First-principles data

With MACE-MPA-0 (machine-learned potential), we obtain for LaNa<sub>2</sub>BiS<sub>4</sub> (space group P-1) (uniaxial ε_[001] = -3%, ε<sub>⊥</sub> = 0) a strain energy of 4.773 meV per atom and a uniaxial stress (tension positive) of -2.167 GPa.
With DFT (r2SCAN), we obtain for Ga6As3P2Sb (space group Cm) a volume of 23.0 A^3/atom.
With DFT (LDA), we obtain for Fe3Pt2PdNi2 (space group Pmmm) a magnetic moment of 1.37 μB per atom.
Calculations on Ta<sub>3</sub>WSi<sub>3</sub> (space group R3m) with DFT (r2SCAN) yield a formation energy from the elements of 0.20 eV per atom.
With r2SCAN+rVV10, we obtain for Pb<sub>2</sub>Se<sub>3</sub> (space group R-3c) (biaxially strained by -1% in the (0001) plane) a DOS within ~0.2 eV of E<sub>F</sub> of 0.802 states/eV per atom, a strain energy of 0.894 meV per atom and an average of the two in-plane principal stresses (tension taken as positive) of -0.448 GPa.
Calculations on iron disilicide (space group Fm-3m) (biaxially strained by +1.5% in the (111) plane) with MACE-MPA-0 (machine-learned potential) yield a volume of 13.3 A^3/atom. In the lab, unstrained FeSi2 (P4/mmm) shows a volume of 12.47 Å³/atom (diffraction).
With r2SCAN+D3(BJ), we obtain for CIN (space group R3m) a computed lowest direct bandgap of 4.773 eV.
With CHGNet 0.3.0 (machine-learned potential), we obtain for La<sub>2</sub>NiHgO<sub>6</sub> (space group R-3) a single-crystal elastic constant C11 of 114.0 GPa, a single-crystal elastic constant C12 of 147.1 GPa, a single-crystal elastic constant C13 of 75.73 GPa, a single-crystal elastic constant C33 of 148.7 GPa and a single-crystal elastic constant C44 of -9.14 GPa.
With LDA+U, we obtain for CsKWBr<sub>6</sub> (space group F-43m) a volume of 28.8 A^3/atom.
Calculations on α-quartz silica (sheared by +2.4% between the [11-20] and [0001] axes) with DFT (r2SCAN) yield a computed lowest direct bandgap of 6.867 eV. Experimentally, unstrained SiO2 (P42/mnm) has an optical gap of 8.75 eV (single crystal, 290 K, optical absorption threshold).
With v2-sregTM, we obtain for ordered Ga<sub>0.75</sub>Al<sub>0.25</sub>P<sub>0.5</sub>As<sub>0.5</sub> (space group Fmm2) (biaxially strained by +1.5% in the (100) plane) a computed E<sub>gap</sub> of 1.29 eV.
Calculations on Mn<sub>4</sub>Co<sub>3</sub>Ni (space group P4/mmm) with DFT (r2SCAN) yield a DOS within ~0.2 eV of E<sub>F</sub> of 0.625 states/eV per atom, a spin polarisation near the Fermi level of 83.67 %, a G<sub>VRH</sub> of 109.3 GPa, a Young's modulus (Voigt–Reuss–Hill average) of 275.8 GPa, a single-crystal elastic constant C11 of 305.5 GPa and a single-crystal elastic constant C12 of 136.6 GPa.
Calculations on Nb5Ge3 (space group I4/mcm) (+0.5% biaxial strain in the (100) plane) with r2SCAN+D3(BJ)-ATM yield a DOS within ~0.4 eV of E<sub>F</sub> of 0.418 states/eV per atom.
Calculations on AuBiTe (space group C2/c) with DFT (r2SCAN) yield a volume of 29.5 A^3/atom.
Calculations on TiZrSnS<sub>6</sub> (space group R3) with BEEF-vdW yield a volume of 24.0 A^3/atom.
With PET-OMat-S (machine-learned potential), we obtain for Cr<sub>4</sub>BC (space group P4/mbm) a volume of 9.1 A^3/atom.